Calculated properties

When vulcanite CuTe in Pmmn (+4.5% biaxial strain in the (001) plane, other dimensions held) is calculated with r2SCAN+D3(BJ) (remark: without LO-TO splitting), the highest Γ-point phonon frequency is 178 cm^-1.
We ran PET-MAD-S 1.6 (machine-learned potential) on stannite-type Cu₂CdSiTe₄ (remark: without LO-TO splitting) and found that its highest Γ-point phonon frequency is 345 cm^-1.
We ran PET-MAD-S 1.6 (machine-learned potential) on Hf₅Pt₃ in P-4m2 (remark: without LO-TO splitting) and found that its highest Γ-point phonon frequency is 225 cm^-1.
We ran GAM on PbSnSSe in P2/m (-0.5% uniaxial strain along [100]) (remark: without LO-TO splitting) and found that its highest Γ-point phonon frequency is 185 cm^-1.
We ran SevenNet-l3i5 (machine-learned potential) on LaZrCo₂Si₂ in P-3m1 ((0001) plane strained biaxially by -1%) (remark: without LO-TO splitting) and found that its highest Γ-point phonon frequency is 303 cm^-1.
When Pt₃O₈ in R-3 is calculated with DFT (PBEsol) (remark: without LO-TO splitting), the highest Γ-point phonon frequency is 680 cm^-1.
When CdI2-type vanadium diiodide (+3% strain along [1-100], no Poisson relaxation) is calculated with r2SCAN+D3(BJ) (remark: without LO-TO splitting), the highest Γ-point phonon frequency is 203 cm^-1.
When TiSiTa₂C₄ in P2/m is calculated with DFT (PBEsol) (remark: without LO-TO splitting), the highest Γ-point phonon frequency is 772 cm^-1.
We ran r2SCAN meta-GGA on In2Ga2As3Sb in P3m1 (-0.8% uniaxial strain along [1-100]) (remark: without LO-TO splitting) and found that its highest Γ-point phonon frequency is 251 cm^-1.
We ran r2SCAN meta-GGA on silver aluminum sulfide (AgAlS₂) in P-4m2 (remark: without LO-TO splitting) and found that its highest Γ-point phonon frequency is 469 cm^-1.
We ran r2SCAN meta-GGA on NiPdAg₄ in Pmmm (lattice parameters set to PtPdAg₄ values) (remark: without LO-TO splitting) and found that its highest Γ-point phonon frequency is 168 cm^-1.
We ran PET-MAD-S 1.6 (machine-learned potential) on GaIn₃Sb₃As in Pmm2 (remark: without LO-TO splitting) and found that its highest Γ-point phonon frequency is 219 cm^-1.
We ran DFT (PBEsol) on tetragonal barium peroxide (under uniaxial strain of +0.75% in the [001] direction) (remark: without LO-TO splitting) and found that its highest Γ-point phonon frequency is 913 cm^-1. Experimentally, unstrained BaO2 (I4/mmm) has a highest zone-centre phonon of 843 cm⁻¹ (powder, Raman).
We ran rigid-ion Morse (force field) on alpha-PbO2-type germanium dioxide (sheared by +5.4% between the [001] and [010] axes) (remark: without LO-TO splitting) and found that its highest Γ-point phonon frequency is 944 cm^-1. In experiments on unstrained GeO2 (rutile-type, P42/mnm), the highest zone-centre phonon is 873 cm⁻¹ (300 K, micro-Raman spectroscopy).
When Na₄InI₅ in Immm is calculated with HSE06 hybrid DFT (remark: without LO-TO splitting), the highest Γ-point phonon frequency is 151 cm^-1.
We ran r2SCAN+D3(BJ) on MgCdZn₂Se₄ in Amm2 (remark: without LO-TO splitting) and found that its highest Γ-point phonon frequency is 306 cm^-1.
We ran r2SCAN meta-GGA on Ni₂Cu₃ in R-3m (remark: without LO-TO splitting) and found that its highest Γ-point phonon frequency is 282 cm^-1.
When Rb₂HgF₆ in Fm-3m is calculated with HSE06 hybrid DFT (remark: doubtful: the run may have ended in a false, metastable or unconverged electronic or spin state; without LO-TO splitting), the highest Γ-point phonon frequency is 472 cm^-1.
We ran r2SCAN+D3(BJ) on Hf₂SnS₂Se₄ in P3m1 ((0001) plane strained biaxially by +3%) (remark: without LO-TO splitting) and found that its highest Γ-point phonon frequency is 311 cm^-1.
We ran DFT (PBEsol) on Cd₃ZnS₃Te in Pm (ε_biax = +1% in the (010) plane, all other strains zero) (remark: without LO-TO splitting) and found that its highest Γ-point phonon frequency is 292 cm^-1.
We ran HSE06 hybrid DFT on Y₂SnS in R-3m (lattice parameters set to Y₂GeS values) (remark: without LO-TO splitting) and found that its highest Γ-point phonon frequency is 276 cm^-1.
We ran DFT (PBEsol) on ScNbGe in P4/nmm (remark: without LO-TO splitting) and found that its highest Γ-point phonon frequency is 273 cm^-1.
We ran HSE06 hybrid DFT on CaAuLi in Imm2 (at p = 1.5 GPa) (remark: without LO-TO splitting) and found that its highest Γ-point phonon frequency is 375 cm^-1.
We ran DFT (PBEsol) on La2Zn4AlGa3 in C222 (remark: without LO-TO splitting) and found that its highest Γ-point phonon frequency is 265 cm^-1.
When HfPdAl₂ in P4/mmm is calculated with r2SCAN meta-GGA (remark: without LO-TO splitting), the highest Γ-point phonon frequency is 330 cm^-1.
We ran DFT (PBEsol) on Ba5Se4Te in I4/m (remark: without LO-TO splitting) and found that its highest Γ-point phonon frequency is 135 cm^-1.
We ran DFT (PBEsol) on ordered Sc₀.₅Al₀.₅N in P3m1 ((0001) plane strained biaxially by -1.6%) (remark: without LO-TO splitting) and found that its highest Γ-point phonon frequency is 761 cm^-1.
We ran DFT (PBEsol) on Ga₅AlAs₆ in P3m1 (remark: without LO-TO splitting) and found that its highest Γ-point phonon frequency is 368 cm^-1.
When SrMg₃S₄ in Cmmm is calculated with BEEF-vdW (remark: without LO-TO splitting), the highest Γ-point phonon frequency is 309 cm^-1.
We ran EAM (force field) on B11 TiAg (sheared by +3.6% between the [100] and [001] axes) (remark: without LO-TO splitting) and found that its highest Γ-point phonon frequency is 261 cm^-1.
We ran HSE06 hybrid DFT on LiSb3O4Cl2 in Amm2 (+3% biaxial strain in the (100) plane) (remark: without LO-TO splitting) and found that its highest Γ-point phonon frequency is 587 cm^-1.
When Hf3N4 in C2/m is calculated with r2SCAN meta-GGA (remark: without LO-TO splitting), the highest Γ-point phonon frequency is 779 cm^-1.